DFT results

Compound	Symmetry	Case	Functional	Remark	Highest Γ-point phonon frequency [1/cm]	observed
B2 BeNi	-	-	DFT (PBEsol)	without LO-TO splitting	501	-
Ta2Mo2Co11Ni	Amm2	-	EAM (force field)	without LO-TO splitting	302	-
hexagonal Co3GeSi2Ti3	P-62m	-	DFT (PBEsol)	without LO-TO splitting	439	-
WZ gallium arsenide	-	-	DFT-LDA	without LO-TO splitting	275	GaAs (P63mc): highest zone-centre phonon 267 cm⁻¹ (nanostructure, Raman scattering at room temperature)
zinc-blende GeC	F-43m	+2.4% uniaxial strain along [111]	DFT (PBE)	without LO-TO splitting	642	-
LiAgCl2	R-3m	-1.6% uniaxial strain along [1-100]	SevenNet-l3i5 (machine-learned potential)	without LO-TO splitting	259	-
SnSi3O8	R3m	-	MACE-MPA-0 (machine-learned potential)	without LO-TO splitting	1196	-
cubic ordered InSb0.25P0.75	P-43m	-	DFT (r2SCAN)	without LO-TO splitting	303	-
orthorhombic AsCuK2	Cmcm	-1.5% biaxial strain in the (001) plane	DFT (PBE)	without LO-TO splitting	268	-
orthorhombic HfSnTe4	Imma	-	DFT (r2SCAN)	without LO-TO splitting	169	-
monoclinic NiPdSi2	P21/m	-	MACE-MPA-0 (machine-learned potential)	without LO-TO splitting	352	-
trigonal ordered Ga0.5In0.5As0.5Sb0.5	P3m1	-	MACE-MPA-0 (machine-learned potential)	without LO-TO splitting	223	-